First-principles data

| crystal | space group | case | functional | remark | mean atomic volume [Å³ per atom] | measured |
|---|---|---|---|---|---|---|
| carbon oxysulfide | R3m | - | rVV10 | - | 20.2 | - |
| Zr3Ga intermetallic | Pmmn | - | SCAN+rVV10 | - | 20.5 | - |
| V5Ni intermetallic | P2/m | +0.5% biaxial strain in the (001) plane | hybrid DFT (HSE06) | - | 12.6 | - |
| Al2In2As3Sb | R3m | - | HISS | - | 26.7 | - |
| Cs2TeCl4I2 | I4/m | - | DFT (r2SCAN) | - | 37.8 | - |
| AgGeSiP3 | Cm | - | OFR2 | - | 20.0 | - |
| zinc(II) sulfide | P6_222 | - | SCAN+rVV10 | - | 17.5 | ZnS (8-layer polytype, P63mc): volume 19.71 Å³/atom (diffraction) |
| La2PdCuGe2 | P-6m2 | +0.8% uniaxial strain along [1-100] | DFT-PBEsol | - | 21.9 | - |
| NbWMo3 intermetallic | Cmcm | - | GAM | - | 16.2 | - |
| lanthanum copper aluminum silicide LaCuAlSi2 | I4mm | - | hybrid DFT (HSE06) | - | 18.4 | - |
| HgCd3S2Se2 | R3m | +2% biaxial strain in the (10-10) plane | DFT-PBEsol | - | 27.0 | - |
| RuCs2Br2Cl4 | I4/mmm | - | DFT (r2SCAN) | - | 31.8 | - |
| Ge3Si7 | Imm2 | +0.5% uniaxial strain along [010] | hybrid DFT (HSE06) | - | 20.9 | - |
| barium ruthenium rhodium germanide Ba2RuRhGe2 | P-4m2 | -1% uniaxial strain along [100] | SCAN+rVV10 | - | 25.8 | - |
| Ba4C3F | Pm-3m | - | SevenNet-0 (machine-learned potential) | - | 25.9 | - |
| ScInAg2Se3S | P1 | - | DFT (r2SCAN) | - | 26.9 | - |
| lead tantalum oxide Pb4Ta2O9 | P6_3/m | - | hybrid DFT (HSE06) | - | 16.3 | - |
| KHBr2 | R-3m | -3.6% uniaxial strain along [1-100] | DFT-PBEsol | - | 35.5 | - |
| HfPd5Al intermetallic | P4/mmm | - | DFT (r2SCAN) | - | 15.9 | - |
| SrAgZn2Sn intermetallic | Imm2 | - | r2SCAN+rVV10+SOC | - | 22.2 | - |
| cesium tin lead antimonide Cs4Sn3PbSb4 | P3m1 | -2.4% biaxial strain in the (10-10) plane | DFT-PBEsol | - | 39.2 | - |
| Ga7P4Sb3 | R3m | - | PET-OMat-S (machine-learned potential) | - | 24.7 | - |
| scandium indium sulfide ScInS2 | R3m | -2.4% biaxial strain in the (0001) plane | PET-OMAD-S (machine-learned potential) | - | 20.8 | - |
| barium zinc germanide Ba2ZnGe | Fm-3m | - | hybrid DFT (HSE06) | - | 33.5 | - |
| NaHF2 | Pnnm | - | DFT-PBEsol | - | 11.3 | NaHF2 (R-3m): volume 11.98 Å³/atom (diffraction) |
| Fr2KYI6 | Fm-3m | - | PET-MAD-S 1.6 (machine-learned potential) | - | 51.8 | - |
| scandium tungsten fluoride ScWF6 | Fm-3m | - | DFT (LDA) | - | 16.0 | - |
| orthorhombic mercury oxide | - | - | vdW-DF-cx | doubtful: it relaxed to a cell whose proportions differ from the given one's by over 8% | 15.1 | volume 16.07 Å³/atom (diffraction) |
| VNi2Pd | P4/mmm | - | DFT (r2SCAN) | - | 12.2 | - |
| magnesium cadmium oxide Mg3CdO4 | Cmmm | at 15 GPa | AM05 | - | 9.7 | - |
| ZnAl2GeO6 | P-3m1 | - | BEEF-vdW | - | 11.5 | - |
| gupeiite (triiron silicide) | - | - | AM05 | - | 10.5 | volume 11.24 Å³/atom (diffraction) |